Crystal	Space group	System	Functional	Remark	Result	measured
SrPbZn2O2S2	P3m1	[11-20] axis strained by +2.4%, remaining dimensions unchanged	hybrid DFT (HSE06)	-	strong-absorption onset (α = 10 μm⁻¹) 4.001 eV; reflectivity R(λ = 589 nm) 16.98 %; refractive index at a wavelength of 589 nm 2.402; extinction coefficient k at 589 nm 0.000; refractive index at a wavelength of 193 nm 2.306; extinction coefficient k at 193 nm 1.486	-
ordered WTe0.75Se1.25	Cm	-	DFT (LDA)	doubtful: it includes the strain energy of another functional's geometry	formation enthalpy -0.40 eV atom⁻¹	-
VW3S3Se5	P3m1	-	r2SCAN+D3(BJ)	-	ρ 7.795 g/cm^3; average nearest-neighbor distance 2.469 Å; unit-cell parameter a 3.256 Å; c 25.36 Å; mean distance between the vanadium site and the 6 closest atoms 2.378 Å	-
LaNiSn	P63/mmc	-	DFT-PBEsol	-	cell volume per atom 22.9 Å³ per atom	-
TaTiNbW4Cr	R-3m	100% unlike-species pairs, R-3m ordering	MACE-MPA-0 (machine-learned potential)	-	Hill shear modulus 93.94 GPa; Young's modulus (Voigt–Reuss–Hill average) 250.4 GPa; highest zone-center phonon frequency of the computed cell 271.3 cm⁻¹; energy per atom referenced to the R3m atomic arrangement -2.630 meV atom⁻¹; νH 0.333; polycrystalline longitudinal sound velocity 5.127 km s⁻¹	-
xenon	Im-3m	-	DFT (LDA)	-	cell volume per atom 51.3 Å³ per atom	-
U2NBiSe2	P-4m2	-	SOGGA	-	mean density of states in a window of roughly ±0.2 eV centred on EF 1.918 states/eV per atom; electron spin polarization in an energy window around EF 80.72 %; maximum local spin moment 2.241 μ_B	-
ytterbium dodecaboride	Fm-3m	keeping the PuB12 lattice	hybrid DFT (HSE06)	-	computed VBM–CBM gap 0.00 eV	unstrained YbB12 (cubic UB12-type, Fm-3m): band gap 0.01 eV (high-resolution photoemission spectroscopy)
Fe6GaSi	R-3m	-	DFT (r2SCAN)	-	mean density of states in a window of roughly ±0.2 eV centred on EF 0.783 states/eV per atom; electron spin polarization in an energy window around EF -52.54 %; maximum local spin moment 2.598 μ_B	-
MnMoFe2As4	Pm	-	DFT-PBEsol	-	mean density of states in a window of roughly ±0.2 eV centred on EF 0.762 states/eV per atom; electron spin polarization in an energy window around EF -52.39 %; maximum local spin moment 1.618 μ_B	-
RbTlCu2H4	F-43m	-	DFT-PBEsol	-	electron effective mass m* 0.38 m0	-
RbLaSe2	R-3m	-	sX-LDA	-	cell volume per atom 32.5 Å³ per atom	volume 33.60 Å³/atom (153 K, diffraction)